Calculated properties

| formula | symmetry | case | observed | functional | remark | result |
|---|---|---|---|---|---|---|
| ordered AlSe$_{0.625}$S$_{0.375}$ | Pm | +2.4% biaxial strain in the (001) plane, other dimensions held | - | HSE06@PBE | - | calculated band-gap energy 1.82 eV |
| wurtzite InSb | P63mc | +3% biaxial strain in the (11-20) plane | - | PBE | - | energy relative to the unstrained structure 13.96 meV per atom; average in-plane stress (σ$_{xx}$ + σ$_{yy}$)/2 (tensile > 0) 2.061 GPa |
| Al$_{10}$RuTi$_{5}$ | P4mm | - | - | r²SCAN | - | density of states within about 0.4 eV of the Fermi energy 0.487 states/eV per atom |
| AgI | Fm-3m | - | AgI (iodargyrite, P63mc): density 5.69 g/cm³ (measured specific gravity) | PBE+D3(BJ) | - | ρ 7.115 g/cc; mean NN distance 3.015 Å; a 6.029 Å; minimum nearest-neighbour distance for Ag 3.015 Å |
| orthorhombic ZnSiN$_{2}$ | - | +1% biaxial strain in the (001) plane, other dimensions held | - | r²SCAN | - | calculated smallest valence-to-conduction band gap at the same k-point 4.079 eV |
| cubic SrZrO3 | Pm-3m | - | SrZrO3 (Pnma): formation enthalpy -1767.3 kJ/mol (298 K) | vdW-DF-C09 | - | E$_{form}$ -3.60 eV per atom |
| In$_{2}$IrLi | Fm$\bar{3}$m | - | volume 16.88 Å³/atom (diffraction) | PBEsol | - | volume 16.7 Å3/atom |
| SrBaZr2O6 | P4/mmm | - | - | PBE | without LO-TO splitting | highest Γ-point phonon frequency 763 1/cm |
| AgNa$_{4}$Cl$_{5}$ | Immm | - | - | LDA | - | average electron effective mass 0.41 m_e |
| Hf2Zr2SnS10 | P-3m1 | -0.75% biaxial strain in the (0001) plane | - | PET-OMAD-S+D3(BJ) (machine-learned potential) | - | energy relative to the unstrained structure 1.161 meV per atom; average in-plane stress (σ$_{xx}$ + σ$_{yy}$)/2 (tensile > 0) -1.228 GPa |
| TiTaSi$_{2}$ | Cmmm | -1% biaxial strain in the (001) plane | - | PET-OMat-S (machine-learned potential) | - | energy relative to the unstrained structure 1.755 meV per atom; average in-plane stress (σ$_{xx}$ + σ$_{yy}$)/2 (tensile > 0) -1.911 GPa |
| AlGa$_{2}$BN$_{4}$ | Cm | - | - | HSE06@PBE | - | calculated band-gap energy 3.94 eV |
| V$_{2}$CN | P4/mmm | -1.6% biaxial strain in the (110) plane | - | PBE | without LO-TO splitting | highest Γ-point phonon frequency 640 1/cm |
| ZrCuSiAs-type LaMnAsO | P4/nmm | at 4 GPa | LaMnAsO (ZrCuSiAs type, P4/nmm) at ambient pressure: ordered moment 3.34 μB (for Mn, neutron scattering) | SCAN | - | hole eff. mass (directional harmonic avg.) 0.394 m_e; max. atomic spin moment m$_{s}$ 3.901 Bohr magnetons |
| SnSi5C6 | P3m1 | -2% uniaxial strain along [0001] | - | GFN1-xTB (tight binding) | - | volume 11.4 Å3/atom |
| tetragonal LuPd₄P₂ | P4₂/mnm | - | - | SevenNet-l3i5 (machine-learned potential) | - | single-crystal elastic constant C44 28.22 GPa; polycrystalline Poisson's ratio ν (Hill average) 0.414; v$_{L}$ (polycrystal) 4.053 km s⁻¹; transverse wave speed c$_{T}$ in a polycrystalline solid 1.552 km s⁻¹; θ$_{D}$^el 207.0 K |